1. Be2ZnCl6 in C222: SevenNet-l3i5 (machine-learned potential) (remark: without LO-TO splitting) ω_max(Γ) 522 cm⁻¹
2. Mg6TeSeO12 in R-3: r2SCAN length of lattice vector a 8.461 Å, lattice parameter c 10.25 Å, mass per unit volume 4.267 g/cm^3, average nearest-neighbor distance 1.904 Å
3. WCu in P4/mmm: PBEsol (remark: without LO-TO splitting) ω_max(Γ) 246 cm⁻¹
4. cobalt pentlandite (Co9S8): LDA V/N 12.9 A^3/atom; vs experiment: volume 14.39 Å³/atom (diffraction)
5. Mg2Zn3O5 in I-4m2: PBEsol V/N 11.9 A^3/atom
6. Sr in Im-3m: LDA V/N 48.1 A^3/atom; vs experiment: Sr (Fm-3m): volume 56.32 Å³/atom (diffraction)
7. ThGa2C in R-3m: r2SCAN mass per unit volume 8.268 g/cm^3, average nearest-neighbor distance 2.112 Å, length of lattice vector a 8.351 Å, lattice parameter c 11.48 Å, mean distance between the Ga site and its first-shell neighbors 1.856 Å
8. TaNb3N4 in P-6m2: PBE electronic density of states near the Fermi level (within about 0.2 eV) 0.198 states/eV per atom
9. Li2MnV3O8 in R3m, on the lattice of Li2MnNb3O8: r2SCAN max. atomic spin moment m_s 4.373 μB
10. ZrSSe in P3m1: HSE06@PBE calculated bandgap energy 1.51 eV; vs experiment: ZrSSe (alloy, P-3m1): band gap 1.32 eV (optical absorption)
11. YScGaN3 in P3m1: revPBE hole effective mass (harmonic mean over directions) 0.611 mₑ
12. Pb2ZrTiO6 in P4mm: GW (G0W0 from PBE) calculated bandgap energy 3.57 eV
13. La3Tl in Pm-3m, +1.5% biaxial strain in the (001) plane: r²SCAN+D3(BJ) electronic density of states near the Fermi level (within about 0.2 eV) 1.369 states/eV per atom, E_strain 2.023 meV per atom, mean in-plane normal stress in the tension-positive convention 0.748 GPa
14. CdZn4S4Te in R3m, ε_biax = +2% in the (0001) plane: PBE length of lattice vector a 4.099 Å, lattice parameter c 48.96 Å, mass per unit volume 4.402 g/cm^3, average nearest-neighbor distance 2.419 Å, shortest bond length from Zn to its first coordination sphere 2.349 Å, d_max from Zn to its first coordination shell 2.662 Å
15. antifluorite K2S: LDA (remark: without LO-TO splitting) ω_max(Γ) 185 cm⁻¹
16. GeSi3C6 in Cm, ε_biax = -1.2% in the (010) plane: r2SCAN V/N 9.6 A^3/atom
17. BiI in Pm-3m: r²SCAN+D3(BJ) mass per unit volume 8.653 g/cm^3, average nearest-neighbor distance 3.472 Å, length of lattice vector a 4.009 Å, shortest interatomic distance involving Bi 3.472 Å
18. YSc3Al2N6 in C2, ε_biax = +1% in the (001) plane: PBE average electron effective mass 0.33 mₑ
19. TiTa2NbO8 in Cmmm: r2SCAN electronic density of states near the Fermi level (within about 0.4 eV) 0.403 states/eV per atom, spin polarization around the Fermi energy 50.24 %, max. atomic spin moment m_s 0.751 μB
20. rock-salt InAs in Fm-3m: WC bulk modulus B 73 GPa; vs experiment: bulk modulus 40.6 GPa (6-coordinate, high-pressure phase)
21. LiCuFBr in R3m: PBE single-crystal elastic constant C11 22.92 GPa, single-crystal elastic constant C12 37.28 GPa, single-crystal elastic constant C13 20.70 GPa, single-crystal elastic constant C33 47.93 GPa, single-crystal elastic constant C44 5.35 GPa
22. CsCl-type MgAu: LDA single-crystal elastic constant C44 63.03 GPa, isotropic Poisson ratio (VRH) 0.349, longitudinal wave velocity of the polycrystalline aggregate 3.682 km s⁻¹, S-wave velocity of the polycrystalline material 1.775 km s⁻¹, Debye temperature from elastic wave velocities 232.7 K
23. BN, sheet, in-plane strain: +1.6%, biaxial: GFN1-xTB (tight binding) calculated direct band gap 4.079 eV
24. GeBiSbS4 in I-4m2: vdW-DF-C09 formation energy -0.35 eV atom⁻¹
25. Hf3Ti2NbN6 in Amm2, +1.5% strain applied along the [100] axis: PBEsol calculated bandgap energy 0.00 eV
26. AgF in Fm-3m, at the lattice parameters of NaF: PW91 (remark: doubtful) electronic density of states near the Fermi level (within about 0.2 eV) 0.225 states/eV per atom
27. zircon-type HfSiO4: r2SCAN V/N 10.8 A^3/atom; vs experiment: volume 10.73 Å³/atom (diffraction)
28. LaScY2O6 in P3m1: SevenNet-l3i5 (machine-learned potential) single-crystal elastic constant C11 199.7 GPa, single-crystal elastic constant C12 158.4 GPa, single-crystal elastic constant C13 96.86 GPa, single-crystal elastic constant C33 156.8 GPa, single-crystal elastic constant C44 63.84 GPa
29. GeSiO4 in C222_1, ε_biax = +1% in the (001) plane: PBEsol length of lattice vector a 7.131 Å, unit-cell parameter b 7.139 Å, lattice parameter c 6.990 Å, mass per unit volume 3.074 g/cm^3, average nearest-neighbor distance 1.649 Å, shortest bond length from Ge to its first coordination sphere 1.743 Å
30. FeB-type TiSi in Pnma: LDA V/N 14.2 A^3/atom
31. Pb2SnTi3O9 in P4/mmm, P = 4 GPa: PBE relative volume change -2.180 %
32. Mg2CdPAs in P3m1, ε_biax = +2.4% in the (0001) plane: SevenNet-l3i5 (machine-learned potential) V/N 21.8 A^3/atom